compound  space group  system  functional  remark  result  measured
antifluorite Li2Te  Fm-3m  -  r²SCAN  -  vertical energy spacing from the valence band edge to the next band below 0.00 eV  -
Al2 Ge2 O10 Te1  #136  -  r2SCAN+rVV10  -  density ρ 5.72 g/cm³; cohesive energy of the solid 5.32 eV/atom  -
metacinnabar (mercury sulfide)  -  -  r2SCAN+rVV10  -  cell volume per atom 25.6 Å³/atom  volume = 25.05 Å³/atom (diffraction)
Cu1 O6 Sr3  #14  -  r2SCAN+U+rVV10  -  maximum magnetic moment on an individual atom 0.58 μ_B; μ_0M 0.00 T; min(E_non-FM) − E_FM -153 meV per magnetic atom  -
zinc orthotitanate  #74  -  HSE  -  magnetic moment per atom 0.00 μ_B/atom  -
zinc aluminate spinel  #227  interstitial H  r²SCAN  in a cell of 28 atoms  binding energy of a single interstitial H atom -3.01 eV; volume occupied by a single inserted H atom 3.1 Å3  -
Fe2 Ni13 O16  #12  -  HSE  -  cell volume per atom 9.4 Å³/atom  -
Ac3 Al1 N1  #221  (110) surface  r²SCAN  -  vacuum work function 2.37 eV  -
Li1 Na1 O1  #129  (001) surface  r²SCAN  -  valence band maximum below the vacuum level 2.61 eV  -
Cd1 O3 Po1  #148  -  HSE  -  calculated minimum vertical gap between the valence and conduction bands 3.39 eV  -
Mg23 Sc8 Sr1  #123  -  r²SCAN  -  cell volume per atom 23.4 Å³/atom  -
As3 Zr1  #11  -  r2SCAN+D4  -  formation enthalpy -0.70 eV/atom  -
F8 Hf1 Pd1  #12  -  r2SCAN+rVV10  -  cell volume per atom 12.5 Å³/atom  -
Si6 Ta2 Ti1  #21  -  r²SCAN  -  formation enthalpy -0.49 eV/atom  -
Be1 N2 W1  #160  -  r²SCAN  -  formation enthalpy -0.91 eV/atom  -
Ba2 Bi3 O12 Ta1  #162  -  r2SCAN+rVV10  -  density ρ 6.98 g/cm³; energy relative to the most stable decomposition products 45 meV per atom; cohesive energy of the solid 4.96 eV/atom  -
As2 S3 Y4  #10  -  r2SCAN+D4  -  formation enthalpy -2.08 eV/atom  -
Ge7 Si1  #215  (100) surface  r²SCAN  -  valence band maximum below the vacuum level 4.98 eV  -
As2 Nb3 S2  #194  -  r²SCAN  -  cell volume per atom 18.6 Å³/atom  -
Co4 Fe2 Pt9 Sc1  #123  (114) surface  r²SCAN  -  vacuum work function 4.91 eV  -
Ga1 Ir4 Ta3  #12  -  LDA  -  density ρ 19.15 g/cm³; energy relative to the most stable decomposition products 79 meV per atom; D(E_F) 0.58 per eV per atom  -
TaW3B4  Pmm2  -  r²SCAN  -  cell volume per atom 10.5 Å³/atom  -
B5 Ge1 Si1  #5  -  GGA-PBEsol  -  shear modulus G 133 GPa; Young's modulus E 311 GPa  -
Sc2ZrN3  I4/mmm  -  r²SCAN  -  shear modulus G 176 GPa; Young's modulus E 422 GPa  -
B1 Ni12 Pd4  #63  -  r²SCAN  the magnetic order is undecided  maximum magnetic moment on an individual atom 0.93 μ_B; μ_0M 0.00 T; absolute value of the spin polarization at E_F 0.00 %; min(E_non-FM) − E_FM -1 meV per magnetic atom  -
Sr2VO4I  Pbcm  -  r²SCAN  -  density ρ 4.70 g/cm³; energy relative to the most stable decomposition products -35 meV per atom; cohesive energy of the solid 5.56 eV/atom  -
Mg1 Rh2 Zr1  #225  -  r²SCAN  -  formation enthalpy -0.85 eV/atom  -
Cu1 O4 V1  #74  -  r2SCAN+U  -  magnetic moment per atom 0.00 μ_B/atom  -
NaCa3MgOs2Si2  P4/nmm  -  r2SCAN+rVV10  -  shear modulus G 26 GPa; Young's modulus E 62 GPa  -
TaInAl2  I4/mmm  (213) surface  r²SCAN  -  surface energy 1.57 J/m2  -
Lu2 Na1 O4 Rb1  #187  -  r²SCAN  -  formation enthalpy -2.99 eV/atom  -
Ga5 Ir1 O15 Si3  #11  carriers: electrons  HSE06 with spin-orbit coupling where it matters, over all directions  -  electron band mass 0.40 m0  -